{"compound": "sodium zirconium bromide (Na2ZrBr6)", "space_group": "Fm-3m, no. 225", "method": "rev-vdW-DF2", "atomic volume [A^3/atom]": 31.5}
{"compound": "PbAl2HfSe6", "space_group": "R-3", "method": "MACE-MPA-0+D3(BJ) (machine-learned potential)", "atomic volume [A^3/atom]": 26.2}
{"compound": "AlIn3P3As", "space_group": "Amm2, no. 38", "system": "biaxially strained by -2.4% in the (010) plane", "method": "DFT (PBEsol)", "atomic volume [A^3/atom]": 24.0}
{"compound": "intermetallic BaCaMg2In2", "space_group": "P-3m1, no. 164", "method": "optB86b-vdW", "atomic volume [A^3/atom]": 30.4}
{"compound": "SrLaIr", "space_group": "P3m1", "method": "PET-MAD-S 1.6 (machine-learned potential)", "atomic volume [A^3/atom]": 36.3}
{"compound": "MgZnAl", "space_group": "I4mm", "method": "PET-MAD-S 1.6 (machine-learned potential)", "atomic volume [A^3/atom]": 17.1}
{"compound": "Ba4Ge3O10", "space_group": "I4/mmm, no. 139", "system": "+0.75% uniaxial strain parallel to [110]", "method": "rigid-ion Morse (force field)", "atomic volume [A^3/atom]": 13.1}
{"compound": "Ni5SiAs", "space_group": "P4/mmm", "system": "+1% uniaxial strain along [001]", "method": "HSE03", "atomic volume [A^3/atom]": 11.5}
{"compound": "potassium lanthanum fluoride", "space_group": "P4/mmm, no. 123", "method": "DFT (PBEsol)", "atomic volume [A^3/atom]": 16.8}
{"compound": "Ga3PAsBi", "space_group": "Imm2, no. 44", "method": "optB88-vdW", "atomic volume [A^3/atom]": 25.5}
{"compound": "Zr2V3Cr", "space_group": "R-3m", "method": "DFT (PBEsol)", "atomic volume [A^3/atom]": 15.6}
{"compound": "yttrium thallium indium chloride (YTl2InCl6)", "space_group": "R3, no. 146", "method": "rev-vdW-DF2", "remark": "doubtful: it relaxed to a cell whose proportions differ from the given one's by over 8%", "atomic volume [A^3/atom]": 31.8}
{"compound": "MnTeF", "space_group": "P3m1, no. 156", "method": "DFT-LDA", "remark": "not the ground state", "atomic volume [A^3/atom]": 18.0}
{"compound": "L12 PtFe3", "space_group": "Pm-3m, no. 221", "method": "EAM (force field)", "atomic volume [A^3/atom]": 11.9, "measured": "volume = 12.97 Å³/atom (diffraction)"}
{"compound": "intermetallic MgCaScIn", "space_group": "F-43m, no. 216", "method": "DFT (PBEsol)", "atomic volume [A^3/atom]": 24.5}
{"compound": "GaAl4NAs4", "space_group": "I-4, no. 82", "method": "PET-OMAD-S (machine-learned potential)", "atomic volume [A^3/atom]": 19.5}
{"compound": "barium manganese antimonide (BaMnSb)", "space_group": "P4/nmm, no. 129", "method": "optB88-vdW", "remark": "not the ground state", "atomic volume [A^3/atom]": 29.4}
{"compound": "SnGeSi", "space_group": "P-3m1, no. 164", "method": "r²SCAN+SOC", "atomic volume [A^3/atom]": 25.6}
{"compound": "ordered Ge0.5Sn0.5O2", "space_group": "P2/c, no. 13", "method": "DFT (PBEsol)", "atomic volume [A^3/atom]": 10.5}
{"compound": "ordered W0.5Mo0.5C", "space_group": "P-6, no. 174", "method": "r²SCAN+SOC", "atomic volume [A^3/atom]": 11.1}
{"compound": "Ca3P2O8", "space_group": "C2/m", "method": "r²SCAN+D3(BJ)-ATM", "atomic volume [A^3/atom]": 11.3, "measured": "Ca3P2O8 (R-3m): volume = 11.42 Å³/atom (diffraction)"}
{"compound": "Ti4AuAg", "space_group": "Cmmm", "method": "r2SCAN meta-GGA", "atomic volume [A^3/atom]": 17.0}
{"compound": "BeZnSe2", "space_group": "Pna21", "system": "at 6 GPa", "method": "optB86b-vdW+U", "atomic volume [A^3/atom]": 18.3}
{"compound": "AgHg2AlTe4", "space_group": "I-42m", "system": "at 3 GPa", "method": "PET-OMat-S (machine-learned potential)", "atomic volume [A^3/atom]": 31.8}
{"compound": "barium zirconium titanium oxide (Ba2ZrTiO6)", "space_group": "Fm-3m, no. 225", "method": "rigid-ion Morse (force field)", "atomic volume [A^3/atom]": 13.7}
{"compound": "chalcopyrite CdGeAs2", "space_group": "I-42d", "system": "-3% uniaxial strain along [110]", "method": "HSE06 hybrid DFT", "atomic volume [A^3/atom]": 25.0}
{"compound": "HfGeSe4", "space_group": "I4_1/a, no. 88", "method": "SevenNet-0 (machine-learned potential)", "atomic volume [A^3/atom]": 23.2}
{"compound": "intermetallic RuGa2Al6", "space_group": "P-62m, no. 189", "method": "PET-OMat-S (machine-learned potential)", "atomic volume [A^3/atom]": 16.3}
{"compound": "Ga2In4N3As3", "space_group": "P3m1, no. 156", "method": "r2SCAN meta-GGA", "atomic volume [A^3/atom]": 19.8}
{"compound": "NaFeO6Cl", "space_group": "P312", "method": "MACE-MPA-0+D3(BJ) (machine-learned potential)", "remark": "doubtful: it relaxed to a cell whose proportions differ from the given one's by over 8%", "atomic volume [A^3/atom]": 11.8}
{"compound": "intermetallic Hf3FeAl4", "space_group": "P4/mmm, no. 123", "method": "MS-B86bl", "atomic volume [A^3/atom]": 16.8}
{"compound": "Mo4Rh3Pt", "space_group": "Cmm2", "method": "HSE06 hybrid DFT", "atomic volume [A^3/atom]": 14.4}